Crystal; Symmetry; Case; Theory; Calculated band gap [eV]; experimental value
Ru₂LaAsP; I4mm; -; MS1; 0.00; -
YAlPAs; R3m; -; GGA-PBEsol; 1.13; -
Al₃PBi₂; P3m1; -; AM05; 0.00; -
GaB₄P₄Sb; I4̄; -; AM05; 1.01; -
ordered In₀.₇₅Al₀.₂₅P; I4̄2m; with the lattice vectors of In₃AlAs₄; LDA; 0.57; In0.75Al0.25P (alloy, P63mc): band gap = 2.05 eV (nanostructure, 300 K, cathodoluminescence)
Cu₄AgLi₅; Cmmm; -0.75% axial strain in the [100] direction; HSE12; 0.00; -
Sr2YAgSe4; P2/m; at 2 GPa; vdW-DF-cx; 0.57; -
Ta₂AlScO₈; Imm2; -; GGA-PBEsol; 2.70; -
BiPtEr; F4̄3m; biaxially strained by +1% in the (001) plane; GGA-PBEsol; 0.00; -
ZrCa₆Se₈; Fm3̄m; 1 GPa; HSE; 2.52; -
strontium metatantalate; C2/m; -; DD-RSH-CAM; 7.58; SrTa2O6 (phase not stated): band gap = 4.4 eV (powder)
Zn₃S₂Te; Imm2; -; HSE; 2.09; -